1. ZnLiNaS2 [P3m1, trigonal]: Boltzmann equation in r²SCAN+rVV10 wave-like tunneling fraction of the lattice thermal conductivity at 300 K from the Boltzmann transport equation with r2SCAN 2.77 %, κph anisotropy ratio (max/min, 300 K, r2SCAN-BTE) 2.10, lattice contribution to the thermal conductivity along the least conducting axis at 300 K, calculated by solving the BTE with the r²SCAN functional 2.13 W/mK, mean relative spectral width of the phonon modes at 300 K from Boltzmann transport theory at the r²SCAN level 2.39 %, orientation-averaged phonon thermal conductivity at 300 K from r²SCAN Boltzmann transport calculations 3.68 W/mK, orientationally averaged lattice contribution to the thermal conductivity for a crystallite size of 50 nm at 300 K (vdW-corrected r2SCAN) 2.3 W/mK
2. Si2Te [Cmcm, orthorhombic]: Boltzmann equation in r²SCAN+rVV10 wave-like tunneling fraction of the lattice thermal conductivity at 300 K from the Boltzmann transport equation with r2SCAN 0.37 %, mean fractional phonon linewidth ⟨Γ/ω⟩ at T = 300 K from vdW-corrected r²SCAN 0.8 %
3. Zr2Ba3O7 [I4/mmm, tetragonal]: Boltzmann equation in r²SCAN wave-like tunneling fraction of the lattice thermal conductivity at 300 K from the Boltzmann transport equation with r2SCAN 14.08 %, κph anisotropy ratio (max/min, 300 K, r2SCAN-BTE) 1.89, lattice thermal conductivity along the least conductive direction at 300 K (r2SCAN) 1.97 W/mK, mean relative spectral width of the phonon modes at 300 K from Boltzmann transport theory at the r²SCAN level 4.42 %, orientation-averaged phonon thermal conductivity at 300 K from r²SCAN Boltzmann transport calculations 3.13 W/mK
4. silver plumbite [C2/c, monoclinic]: Boltzmann equation in r²SCAN wave-like tunneling fraction of the lattice thermal conductivity at 300 K from the Boltzmann transport equation with r2SCAN 6.85 %, κph anisotropy ratio (max/min, 300 K, r2SCAN-BTE) 1.80, lattice contribution to the thermal conductivity along the least conducting axis at 300 K, calculated by solving the BTE with the r²SCAN functional 1.75 W/mK, mean relative spectral width of the phonon modes at 300 K from Boltzmann transport theory at the r²SCAN level 2.32 %, κl,avg at T = 300 K (r²SCAN) 2.43 W/mK
5. hafnon (hafnium silicate): Boltzmann equation in r²SCAN wave-like tunneling fraction of the lattice thermal conductivity at 300 K from the Boltzmann transport equation with r2SCAN 1.60 %, κph anisotropy ratio (max/min, 300 K, r2SCAN-BTE) 1.15, lattice contribution to the thermal conductivity along the least conducting axis at 300 K, calculated by solving the BTE with the r²SCAN functional 19.34 W/mK, mean relative spectral width of the phonon modes at 300 K from Boltzmann transport theory at the r²SCAN level 1.00 %, κl,avg at T = 300 K (r²SCAN) 20.31 W/mK [expt.: thermal conductivity 13.3 W/(m K) (polycrystal, 97.6% dense, 303 K, laser flash and hot disk)]
6. Ga2Gd4O9 [P2_1/c, monoclinic]: Boltzmann equation in r²SCAN wave-like tunneling fraction of the lattice thermal conductivity at 300 K from the Boltzmann transport equation with r2SCAN 20.00 %, average frequency-normalised phonon broadening at 300 K at the r2SCAN level 3.3 %
7. Sr2SbBr [R-3m, rhombohedral]: Boltzmann equation in r²SCAN+rVV10 wave-like tunneling fraction of the lattice thermal conductivity at 300 K from the Boltzmann transport equation with r2SCAN 9.38 %, κph anisotropy ratio (max/min, 300 K, r2SCAN-BTE) 1.22, lattice contribution to the thermal conductivity along the least conducting axis at 300 K, calculated by solving the BTE with the r²SCAN functional 0.78 W/mK, mean relative spectral width of the phonon modes at 300 K from Boltzmann transport theory at the r²SCAN level 5.08 %, orientation-averaged phonon thermal conductivity at 300 K from r²SCAN Boltzmann transport calculations 0.89 W/mK
8. mercury(II) molybdate [C2/c, monoclinic]: Boltzmann equation in r²SCAN wave-like tunneling fraction of the lattice thermal conductivity at 300 K from the Boltzmann transport equation with r2SCAN 6.71 %, lattice thermal conductivity anisotropy κ_max/κ_min at 300 K (r2SCAN) 3.08, lattice thermal conductivity along the least conductive direction at 300 K (r2SCAN) 1.56 W/mK, average frequency-normalised phonon broadening at 300 K at the r2SCAN level 2.3 %, orientation-averaged phonon thermal conductivity at 300 K from r²SCAN Boltzmann transport calculations 2.93 W/mK
9. Zn2HgSe3 [Cc, monoclinic]: Boltzmann equation in r²SCAN wave-like tunneling fraction of the lattice thermal conductivity at 300 K from the Boltzmann transport equation with r2SCAN 8.85 %, κph anisotropy ratio (max/min, 300 K, r2SCAN-BTE) 1.30, lattice contribution to the thermal conductivity along the least conducting axis at 300 K, calculated by solving the BTE with the r²SCAN functional 1.36 W/mK, mean relative spectral width of the phonon modes at 300 K from Boltzmann transport theory at the r²SCAN level 3.26 %, κl,avg at T = 300 K (r²SCAN) 1.59 W/mK
10. chromium antimonate [I4_1md, tetragonal]: Boltzmann equation in r²SCAN wave-like tunneling fraction of the lattice thermal conductivity at 300 K from the Boltzmann transport equation with r2SCAN 1.34 %, average frequency-normalised phonon broadening at 300 K at the r2SCAN level 0.6 %
11. LN-type zinc metastannate: Boltzmann equation in r²SCAN wave-like tunneling fraction of the lattice thermal conductivity at 300 K from the Boltzmann transport equation with r2SCAN 5.09 %, κph anisotropy ratio (max/min, 300 K, r2SCAN-BTE) 1.15, lattice contribution to the thermal conductivity along the least conducting axis at 300 K, calculated by solving the BTE with the r²SCAN functional 7.69 W/mK, mean relative spectral width of the phonon modes at 300 K from Boltzmann transport theory at the r²SCAN level 2.31 %, κl,avg at T = 300 K (r²SCAN) 8.07 W/mK
12. ZrCeSrBaO6 [P-1, triclinic]: Boltzmann equation in r²SCAN wave-like tunneling fraction of the lattice thermal conductivity at 300 K from the Boltzmann transport equation with r2SCAN 34.30 %, κph anisotropy ratio (max/min, 300 K, r2SCAN-BTE) 1.16, lattice contribution to the thermal conductivity along the least conducting axis at 300 K, calculated by solving the BTE with the r²SCAN functional 1.48 W/mK, average frequency-normalised phonon broadening at 300 K at the r2SCAN level 5.2 %, κl,avg at T = 300 K (r²SCAN) 1.61 W/mK
13. chalcopyrite silver aluminum selenide [I-42d, tetragonal]: Boltzmann equation in r²SCAN+rVV10 wave-like tunneling fraction of the lattice thermal conductivity at 300 K from the Boltzmann transport equation with r2SCAN 18.98 %, κph anisotropy ratio (max/min, 300 K, r2SCAN-BTE) 1.23, lattice contribution to the thermal conductivity along the least conducting axis at 300 K, calculated by solving the BTE with the r²SCAN functional 0.62 W/mK, mean relative spectral width of the phonon modes at 300 K from Boltzmann transport theory at the r²SCAN level 4.81 %, orientation-averaged phonon thermal conductivity at 300 K from r²SCAN Boltzmann transport calculations 0.71 W/mK, orientationally averaged lattice contribution to the thermal conductivity for a crystallite size of 20 nm at 300 K (vdW-corrected r2SCAN) 0.532 W/mK
14. BeCu2GeS4 [I-42m, tetragonal]: Boltzmann equation in r²SCAN wave-like tunneling fraction of the lattice thermal conductivity at 300 K from the Boltzmann transport equation with r2SCAN 1.61 %, κph anisotropy ratio (max/min, 300 K, r2SCAN-BTE) 1.10, lattice contribution to the thermal conductivity along the least conducting axis at 300 K, calculated by solving the BTE with the r²SCAN functional 8.62 W/mK, mean relative spectral width of the phonon modes at 300 K from Boltzmann transport theory at the r²SCAN level 2.06 %, orientation-averaged phonon thermal conductivity at 300 K from r²SCAN Boltzmann transport calculations 9.20 W/mK
15. 1T-platinum disulfide: Boltzmann equation in r²SCAN+rVV10 wave-like tunneling fraction of the lattice thermal conductivity at 300 K from the Boltzmann transport equation with r2SCAN 0.09 %, maximum-to-minimum directional phonon thermal conductivity ratio at 300 K from vdW-corrected r²SCAN 28.9, lattice contribution to the thermal conductivity along the least conducting axis at 300 K, calculated by solving the BTE with the r²SCAN functional 4.39 W/mK, mean fractional phonon linewidth ⟨Γ/ω⟩ at T = 300 K from vdW-corrected r²SCAN 0.3 %, orientation-averaged phonon thermal conductivity at 300 K from r²SCAN Boltzmann transport calculations 86.05 W/mK [expt.: PtS2 (P-3m1): thermal conductivity 85.6 W/(m K) (film, 4 nm, in the basal plane, 295 K, optothermal Raman)]
16. La2CaSe4 [I-42d, tetragonal]: Boltzmann equation in r²SCAN+rVV10 wave-like tunneling fraction of the lattice thermal conductivity at 300 K from the Boltzmann transport equation with r2SCAN 14.51 %, maximum-to-minimum directional phonon thermal conductivity ratio at 300 K from vdW-corrected r²SCAN 1.03, minimum over directions of the lattice thermal conductivity (LTC) at 300 K using r²SCAN with a dispersion correction 1.49 W/mK, mean fractional phonon linewidth ⟨Γ/ω⟩ at T = 300 K from vdW-corrected r²SCAN 1.7 %, orientation-averaged phonon thermal conductivity at 300 K from r²SCAN Boltzmann transport calculations 1.51 W/mK